DFT results

formula	symmetry	case	method	remark	result	experiment
Ti5Zr	No. 189	-	SCAN+rVV10	-	density of electronic states g(E) within roughly 0.2 eV on either side of the Fermi level 1.040 states/eV per atom	-
Ag3KSe4Zr	No. 215	-	HISS	-	average volume per atom 30.8 Å^3/atom	-
AgScSe2	No. 160	uniaxial [0001] strain of +3%, laterally clamped	HSE06	-	calculated electronic band gap 1.73 eV	-
NiPdPtSi3	No. 160	-	PBEsol	-	B0 155 GPa	-
magnesium tantalate	No. 44	-	r2SCAN+D3(BJ)	-	mean clamped-ion dielectric constant 4.772; directionally averaged long-wavelength refractive index 2.184	MgTa2O6 (P42/mnm): refractive index 2.18 (along c, direct focusing in a polarizing microscope)
BiNbO4	C2/c	-	LC-ωPBE	without LO-TO splitting	ω_max(Γ) 799 cm⁻¹	BiNbO4 (Pnna): highest zone-centre phonon 894 cm⁻¹ (powder, Raman scattering at room temperature)
AgMoPt	No. 107	-	rSCAN	doubtful: it includes the strain energy of another functional's geometry	formation enthalpy 0.04 eV per atom	-
Ti2AlSn	I-4m2	-	r2SCAN	-	density of electronic states g(E) within roughly 0.2 eV on either side of the Fermi level 0.612 states/eV per atom; Fermi-surface average of vF 3.600 10⁵ m/s; free-carrier plasma energy averaged over all directions 3.679 eV; ab-plane unscreened plasma frequency 3.730 eV; unscreened plasma frequency along c 3.574 eV; mean ρ0 × λ over crystal directions 14.74 10⁻¹⁶ Ω m²	-